[PBEsol] KAuPSe₃ (space group C2/m), [100] axis strained by +2.4%, remaining dimensions unchanged: theoretical energy gap = 0.70 eV [measured: unstrained KAuPSe3 (C2/m): band gap = 1.93 eV (powder, 295 K, diffuse reflectance absorption edge)]
[LDA] GeSi₁₃ (space group Cm): theoretical energy gap = 0.55 eV
[PBEsol+DMFT] Cr2MoVN4 (space group P-6m2): theoretical energy gap = 0.00 eV
[rev-vdW-DF2] SiBi₄Te₇ (space group P3̄m1), -1.5% biaxial strain parallel to (0001): theoretical energy gap = 0.46 eV
[HSEsol] Pb4SnSe2Te3 (space group R3m): theoretical energy gap = 0.66 eV
[HSE06+D3] Al2NAs (space group Pmma), on the lattice of Al2NP: theoretical energy gap = 0.76 eV
[TM] YRu₄Si₆ (space group I4̄2m): theoretical energy gap = 0.00 eV
[PBE0] ordered HgS₀.₁₂₅Se₀.₈₇₅ (space group P3m1), lattice parameters set to Cd₈SSe₇ values (remark: doubtful: the k-mesh, or the interpolation on it, may be too coarse): theoretical energy gap = 0.34 eV
[r2SCAN] Ir₃Au (space group P4/mmm): theoretical energy gap = 0.00 eV
[r2SCAN+D3(BJ)] C₁₂H₈AgN₅O₃ (space group C2): theoretical energy gap = 1.91 eV
[HSEsol] Sc₂Ni₉Ga (space group P4/mmm), -2.4% biaxial strain parallel to (001): theoretical energy gap = 0.00 eV
[PBEsol] Ba₂Sc₂O₅ (space group P4/mmm), at 20 gigapascals: theoretical energy gap = 1.69 eV